Computed values

With SevenNet-0 (machine-learned potential), we obtain for MnCo2Si (Fm-3m) (on the lattice of MnRh2Si) a longitudinal acoustic velocity (polycrystalline average) of 5.161 km s⁻¹, a polycrystalline transverse sound velocity of 2.475 km s⁻¹ and a θ<sub>D</sub> from the mean sound velocity of 348.0 K. In the lab, unstrained MnCo2Si (Fm-3m) shows a Debye temperature of 520 K (calorimetric, low-temperature specific heat). Calculations on La<sub>2</sub>Pd<sub>2</sub>In (P4/mbm) with PBEsol yield a compression modulus of 80 GPa. In the lab, La2Pd2In (P4/mbm) shows a bulk modulus of 48 GPa (linear compressibilities under hydrostatic pressure). With r2SCAN, we obtain for Ag<sub>3</sub>PSe<sub>4</sub> (Pmn2<sub>1</sub>) (under biaxial strain of +0.8% in the (100) plane) a cell volume per atom of 24.5 Å3/atom. With vdW-DF-C09, we obtain for Y<sub>6</sub>CSb<sub>2</sub>S<sub>3</sub> (C2/m) a density of states N(E) averaged over approximately E<sub>F</sub> ± 0.4 eV of 0.309 states/eV per atom. Calculations on BaMoW<sub>2</sub>Se<sub>3</sub> (P2<sub>1</sub>/m) with PBEsol yield a density of states N(E) averaged over approximately E<sub>F</sub> ± 0.4 eV of 0.407 states/eV per atom. With WC, we obtain for CuCoAl<sub>2</sub> (P4/mmm) (remark: without LO-TO splitting) a highest phonon wavenumber at q = 0 (without LO–TO splitting) of 360 cm-1. With GW (G0W0 from PBE), we obtain for HgBr<sub>2</sub> (Cmc2<sub>1</sub>) (under 4.5 GPa pressure) a theoretical bandgap of 2.43 eV. Measurements on HgBr2 (Cmc21) at ambient pressure find a band gap of 3.6 eV. Calculations on ScAg2O4 (I41/a) (-0.75% uniaxial strain along [001]) with v2-sregTM (remark: doubtful: the average over energy may be far from the value at the Fermi level itself, and can even change the other way) yield a density of states N(E) averaged over approximately E<sub>F</sub> ± 0.4 eV of 0.509 states/eV per atom.